DFT results

tetragonal Cu2GaAlTe4 (I-4), temperature: 300; r²SCAN; lattice thermal conductivity along the c axis at 300 K (BTE, r2SCAN): 10.85 W/m-K
Ag2MgSiTe4 (I-4), temperature: 300; r²SCAN; lattice thermal conductivity along the c axis at 300 K (BTE, r2SCAN): 1.02 W/m-K
tetragonal Cu2ZnSiTe4 (I-4), temperature: 300; r²SCAN; lattice thermal conductivity along the c axis at 300 K (BTE, r2SCAN): 7.72 W/m-K
tetragonal Sr3Ga2O6 (I4/mmm), temperature: 300, grain: 20; r²SCAN; lattice thermal conductivity along the c axis at 300 K (BTE, r2SCAN): 4.53 W/m-K
monoclinic Lu2Si2O7 (C2/m), temperature: 300; r²SCAN; lattice thermal conductivity along the c axis at 300 K (BTE, r2SCAN): 9.26 W/m-K; vs experiment: thermal conductivity = 4.4 W/(m K) (295 K)
orthorhombic Hg2ZnTe3 (Imm2), temperature: 300; r2SCAN+rVV10; lattice thermal conductivity along the c axis at 300 K (BTE, r2SCAN): 0.78 W/m-K
Mg2ZnS3 (Cmc21), temperature: 300; r2SCAN+rVV10; lattice thermal conductivity along the c axis at 300 K (BTE, r2SCAN): 15.63 W/m-K
orthorhombic HfZr2N4 (Pnma), temperature: 300; r²SCAN; lattice thermal conductivity along the c axis at 300 K (BTE, r2SCAN): 3.97 W/m-K
Mg4CdTe5 (I-4), temperature: 300; r²SCAN; lattice thermal conductivity along the c axis at 300 K (BTE, r2SCAN): 6.19 W/m-K
monoclinic ZrSnO4 (P2/c), temperature: 300; r²SCAN; lattice thermal conductivity along the c axis at 300 K (BTE, r2SCAN): 13.17 W/m-K; relative increase in r²SCAN κ_lat at T = 300 K on removing phonon-isotope scattering: 1.58 %
Ag2CdSiS4 (Pc), temperature: 300; r²SCAN; lattice thermal conductivity along the c axis at 300 K (BTE, r2SCAN): 0.56 W/m-K
tetragonal MgGa2Te4 (I-4), temperature: 300; r2SCAN+rVV10; lattice thermal conductivity along the c axis at 300 K (BTE, r2SCAN): 5.06 W/m-K